[optB88-vdW] SrMg2Te3 (P-3m1): calculated minimum direct band gap = 1.698 eV
[DD-RSH-CAM] S4SeZr (P2/m): calculated minimum direct band gap = 1.583 eV
[rVV10] CTe2 (R-3c): calculated minimum direct band gap = 0.948 eV
[r2SCAN] HfO4Si (Cmmm), biaxially strained by +2.4% in the (010) plane: calculated minimum direct band gap = 2.322 eV
[HSE06] K2NiF4-type Ca2GeO4, +1.5% uniaxial deformation along [110]: calculated minimum direct band gap = 5.553 eV, elastic strain energy = 1.651 meV atom⁻¹, tension-positive uniaxial stress = 3.216 GPa
[r2SCAN+D3(BJ)] SSe9Ti3Zr2 (P3m1), lattice parameters set to Hf3Zr2SSe9 values: calculated minimum direct band gap = 0.252 eV
[HSE06] O4Tl3V (Imm2): calculated minimum direct band gap = 3.441 eV
[DD-RSH-CAM] C6H11AuCl2S3 (P212121), +1% uniaxial deformation along [001]: calculated minimum direct band gap = 6.390 eV
[DD-r2SCANH] FH4Na5 (R-3m), (0001) in-plane biaxial strain of +1%, no out-of-plane cell relaxation: calculated minimum direct band gap = 7.070 eV
[DSH] GeHgLi2S2Se2 (Fmm2), biaxially strained by -1% in the (001) plane: calculated minimum direct band gap = 2.747 eV
[HSE06+D3(BJ)] HfMo2S8 (P-3m1): calculated minimum direct band gap = 1.236 eV
[HSE06+D3(BJ)] GaAlO3 (Cmc21): calculated minimum direct band gap = 4.959 eV, 50th-percentile optical transition energy = 13.15 eV; vs experiment: GaAlO3 (alloy, R-3c): band gap 6.45 eV (film, XPS energy-loss onset)